DFT results

cubic W$_2$Pt (Fm$\bar{3}$m) | EAM (force field) | G$_{VRH}$ 31.78 GPa | VRH-averaged elastic modulus E 90.72 GPa | elastic constant C$_{11}$ 261.2 GPa | elastic constant C$_{12}$ 181.8 GPa | elastic constant C$_{44}$ 27.37 GPa | VRH Poisson's ratio 0.427
rocksalt vanadium mononitride (Fm$\bar{3}$m) | MACE-MPA-0 (machine-learned potential) | G$_{VRH}$ 94.00 GPa | VRH-averaged elastic modulus E 254.5 GPa | elastic constant C$_{11}$ 496.6 GPa | elastic constant C$_{12}$ 187.4 GPa | elastic constant C$_{44}$ 66.57 GPa | VRH Poisson's ratio 0.354 [measured: shear modulus 142 GPa (NaCl type), Young's modulus 380 GPa (cubic, 298 K); VN (Fm-3m): C11 533 GPa (film, line-focus acoustic microscopy), C44 133 GPa (film, line-focus acoustic microscopy), Poisson's ratio 0.256 (film, VRH average of measured elastic constants); VN (cubic, Fm-3m): C12 121 GPa (epitaxial single-crystal film on MgO(001), 1.2 um thick, SAW velocity directional variation)]
Ti2Fe4GeC (R-3m) | PET-OMat-S (machine-learned potential) | G$_{VRH}$ 65.65 GPa | VRH-averaged elastic modulus E 178.8 GPa | elastic constant C$_{11}$ 287.4 GPa | elastic constant C$_{12}$ 153.3 GPa | elastic constant C$_{13}$ 179.6 GPa | elastic constant C$_{33}$ 360.2 GPa
triclinic NbMo$_3$ (P$\bar{1}$) | SevenNet-0 (machine-learned potential) | G$_{VRH}$ 39.47 GPa | VRH-averaged elastic modulus E 112.2 GPa | maximum phonon frequency at Γ (simulation cell) 207.1 1/cm | ΔE vs. P2/m order -2.218 meV per atom | VRH Poisson's ratio 0.421 | v$_L$ (polycrystal) 5.490 km s⁻¹
orthorhombic ScCoPd (Imma) | MACE-MPA-0 (machine-learned potential) | G$_{VRH}$ 44.05 GPa | VRH-averaged elastic modulus E 117.2 GPa | VRH Poisson's ratio 0.330 | v$_L$ (polycrystal) 4.834 km s⁻¹ | transverse sound velocity v$_t$ of the polycrystalline aggregate 2.434 km s⁻¹ | Debye temperature from elastic constants 324.8 K
rocksalt indium(III) nitride (Fm$\bar{3}$m) | DFT-PBE | G$_{VRH}$ 95.15 GPa | VRH-averaged elastic modulus E 238.6 GPa | elastic constant C$_{11}$ 252.2 GPa | elastic constant C$_{12}$ 116.0 GPa | elastic constant C$_{44}$ 119.1 GPa | VRH Poisson's ratio 0.254
Ga3AlAs4 (P3m1) | DFT-PBE | G$_{VRH}$ 39.57 GPa | VRH-averaged elastic modulus E 97.99 GPa | elastic constant C$_{11}$ 120.9 GPa | elastic constant C$_{12}$ 39.48 GPa | elastic constant C$_{13}$ 25.27 GPa
trigonal RuCoNiAl$_6$ (P3m1) | MACE-MPA-0 (machine-learned potential) | G$_{VRH}$ 39.26 GPa | VRH-averaged elastic modulus E 105.2 GPa | elastic constant C$_{11}$ 166.4 GPa | elastic constant C$_{12}$ 83.31 GPa | elastic constant C$_{13}$ 78.07 GPa | elastic constant C$_{33}$ 170.7 GPa
monoclinic ordered Sc$_{0.25}$Ga$_{0.5}$Al$_{0.25}$N (Pm) | PET-OMAD-S (machine-learned potential) | G$_{VRH}$ 77.57 GPa | VRH-averaged elastic modulus E 202.2 GPa
monoclinic Nb$_3$WO$_8$ (C2/m) | PET-OMat-S (machine-learned potential) | G$_{VRH}$ 88.27 GPa | VRH-averaged elastic modulus E 233.4 GPa | VRH Poisson's ratio 0.322 | v$_L$ (polycrystal) 7.132 km s⁻¹ | transverse sound velocity v$_t$ of the polycrystalline aggregate 3.655 km s⁻¹ | Debye temperature from elastic constants 527.1 K
hexagonal Sc$_2$AgTiN$_4$ (P$\bar{6}$m2) | PET-MAD-S 1.6 (machine-learned potential) | G$_{VRH}$ 41.62 GPa | VRH-averaged elastic modulus E 114.8 GPa | elastic constant C$_{11}$ 215.0 GPa | elastic constant C$_{12}$ 182.8 GPa | elastic constant C$_{13}$ 96.42 GPa | elastic constant C$_{33}$ 252.8 GPa
monoclinic Ni$_3$Cu$_5$ (P2/m) | EAM (force field) | G$_{VRH}$ 61.09 GPa | VRH-averaged elastic modulus E 161.7 GPa
Janus SnSSe (P3m1) | SevenNet-l3i5+D3(BJ) (machine-learned potential) | G$_{VRH}$ 16.79 GPa | VRH-averaged elastic modulus E 42.89 GPa | elastic constant C$_{11}$ 96.67 GPa | elastic constant C$_{12}$ 38.39 GPa | elastic constant C$_{13}$ 13.78 GPa | elastic constant C$_{33}$ 27.92 GPa
monoclinic ordered NbAs$_{0.75}$P$_{0.25}$ (C2) | PET-MAD-S 1.6+D3(BJ) (machine-learned potential) | G$_{VRH}$ 95.00 GPa | VRH-averaged elastic modulus E 239.0 GPa | VRH Poisson's ratio 0.258 | v$_L$ (polycrystal) 6.140 km s⁻¹ | transverse sound velocity v$_t$ of the polycrystalline aggregate 3.507 km s⁻¹ | Debye temperature from elastic constants 452.5 K
orthorhombic TiFeCoNi (Pmm2) | MACE-MPA-0 (machine-learned potential) | G$_{VRH}$ 52.96 GPa | VRH-averaged elastic modulus E 143.9 GPa | VRH Poisson's ratio 0.358 | v$_L$ (polycrystal) 5.675 km s⁻¹ | transverse sound velocity v$_t$ of the polycrystalline aggregate 2.667 km s⁻¹ | Debye temperature from elastic constants 386.8 K
rhombohedral ordered MnHgS$_{1.5}$Se$_{0.5}$ (R3m) | MACE-MPA-0 (machine-learned potential) (remark: not the ground state) | G$_{VRH}$ 11.58 GPa | VRH-averaged elastic modulus E 31.90 GPa | elastic constant C$_{11}$ 63.55 GPa | elastic constant C$_{12}$ 36.86 GPa | elastic constant C$_{13}$ 28.80 GPa | elastic constant C$_{33}$ 72.39 GPa
Sr₂RuSnO₆ (C2/m) | SevenNet-l3i5 (machine-learned potential) | G$_{VRH}$ 47.41 GPa | VRH-averaged elastic modulus E 129.2 GPa
trigonal InGaNAs (P3m1) | PET-MAD-S 1.6+D3(BJ) (machine-learned potential) | G$_{VRH}$ 40.14 GPa | VRH-averaged elastic modulus E 105.3 GPa | elastic constant C$_{11}$ 143.6 GPa | elastic constant C$_{12}$ 61.84 GPa | elastic constant C$_{13}$ 64.51 GPa | elastic constant C$_{33}$ 175.9 GPa
rhombohedral BiInN$_2$ (R$\bar{3}$m) | DFT-PBE | G$_{VRH}$ 66.02 GPa | VRH-averaged elastic modulus E 170.7 GPa | elastic constant C$_{11}$ 229.6 GPa | elastic constant C$_{12}$ 96.53 GPa | elastic constant C$_{13}$ 84.80 GPa | elastic constant C$_{33}$ 245.3 GPa
monoclinic Fe$_6$ZnGe (P2/m) | MACE-MPA-0 (machine-learned potential) | G$_{VRH}$ 46.44 GPa | VRH-averaged elastic modulus E 126.1 GPa | VRH Poisson's ratio 0.358 | v$_L$ (polycrystal) 5.163 km s⁻¹ | transverse sound velocity v$_t$ of the polycrystalline aggregate 2.429 km s⁻¹ | Debye temperature from elastic constants 350.9 K
monoclinic Nb$_3$Si$_4$C$_5$Ge$_2$ (Cm) | MACE-MPA-0 (machine-learned potential) | G$_{VRH}$ 69.16 GPa | VRH-averaged elastic modulus E 175.3 GPa | VRH Poisson's ratio 0.267 | v$_L$ (polycrystal) 6.250 km s⁻¹ | transverse sound velocity v$_t$ of the polycrystalline aggregate 3.521 km s⁻¹ | Debye temperature from elastic constants 500.1 K
trigonal PbMg$_2$Se$_3$ (P$\bar{3}$m1) | PET-MAD-S 1.6 (machine-learned potential) | G$_{VRH}$ 35.05 GPa | VRH-averaged elastic modulus E 87.65 GPa | elastic constant C$_{11}$ 99.71 GPa | elastic constant C$_{12}$ 35.32 GPa | elastic constant C$_{13}$ 37.05 GPa | elastic constant C$_{33}$ 109.2 GPa
rhombohedral ordered Cd$_{0.2}$Mg$_{0.8}$S (R3m) | MACE-MPA-0 (machine-learned potential) | G$_{VRH}$ 17.84 GPa | VRH-averaged elastic modulus E 48.23 GPa | elastic constant C$_{11}$ 80.86 GPa | elastic constant C$_{12}$ 46.63 GPa | elastic constant C$_{13}$ 36.59 GPa | elastic constant C$_{33}$ 86.37 GPa
YBaCuMnO5 (P4mm) | CHGNet 0.3.0 (machine-learned potential) | G$_{VRH}$ 38.84 GPa | VRH-averaged elastic modulus E 103.5 GPa | elastic constant C$_{11}$ 195.0 GPa | elastic constant C$_{12}$ 127.5 GPa | elastic constant C$_{13}$ 68.72 GPa | elastic constant C$_{33}$ 101.5 GPa
trigonal Ga$_2$CO (P3m1) | SevenNet-l3i5 (machine-learned potential) | G$_{VRH}$ 53.50 GPa | VRH-averaged elastic modulus E 141.6 GPa | elastic constant C$_{11}$ 240.1 GPa | elastic constant C$_{12}$ 136.2 GPa | elastic constant C$_{13}$ 79.49 GPa | elastic constant C$_{33}$ 171.2 GPa
trigonal In$_2$AlAs$_3$ (P3m1) | DFT-PBE (remark: doubtful) | G$_{VRH}$ 24.80 GPa | VRH-averaged elastic modulus E 63.77 GPa | elastic constant C$_{11}$ 86.18 GPa | elastic constant C$_{12}$ 41.01 GPa | elastic constant C$_{13}$ 24.09 GPa | elastic constant C$_{33}$ 95.19 GPa
hexagonal gold monosulfide (AuS) (P6$_3$mc) | MACE-MPA-0 (machine-learned potential) | G$_{VRH}$ 4.41 GPa | VRH-averaged elastic modulus E 12.91 GPa | elastic constant C$_{11}$ 56.41 GPa | elastic constant C$_{12}$ 53.53 GPa | elastic constant C$_{13}$ 58.35 GPa | elastic constant C$_{33}$ 103.8 GPa
trigonal TiNb$_2$N$_3$ (P$\bar{3}$m1) | PET-OMat-S (machine-learned potential) | G$_{VRH}$ 110.3 GPa | VRH-averaged elastic modulus E 291.7 GPa | elastic constant C$_{11}$ 415.7 GPa | elastic constant C$_{12}$ 162.7 GPa | elastic constant C$_{13}$ 235.1 GPa | elastic constant C$_{33}$ 371.1 GPa
trigonal TaNbWC$_3$ (P3m1) | PET-OMAD-S (machine-learned potential) | G$_{VRH}$ 134.6 GPa | VRH-averaged elastic modulus E 352.8 GPa | elastic constant C$_{11}$ 483.6 GPa | elastic constant C$_{12}$ 199.7 GPa | elastic constant C$_{13}$ 250.6 GPa | elastic constant C$_{33}$ 426.5 GPa
antiperovskite Ca$_3$PbO | DFT-PBEsol | G$_{VRH}$ 47.75 GPa | VRH-averaged elastic modulus E 112.0 GPa | elastic constant C$_{11}$ 112.0 GPa | elastic constant C$_{12}$ 29.61 GPa | elastic constant C$_{44}$ 52.69 GPa
trigonal ordered Si$_{0.5}$Sn$_{0.5}$ (P$\bar{3}$m1) | PET-OMAD-S (machine-learned potential) | G$_{VRH}$ 21.97 GPa | VRH-averaged elastic modulus E 57.83 GPa | elastic constant C$_{11}$ 71.24 GPa | elastic constant C$_{12}$ 33.57 GPa | elastic constant C$_{13}$ 39.68 GPa | elastic constant C$_{33}$ 118.6 GPa
cubic aluminum antimonide (AlSb) (Pa$\bar{3}$) | r2SCAN+D3(BJ) | G$_{VRH}$ 37.55 GPa | VRH-averaged elastic modulus E 92.38 GPa | elastic constant C$_{11}$ 104.7 GPa | elastic constant C$_{12}$ 33.17 GPa | elastic constant C$_{44}$ 38.80 GPa [measured: AlSb (F-43m): shear modulus 31.9 GPa; AlSb (zincblende, F-43m): Young's modulus 79.4 GPa (isotropic polycrystal average)]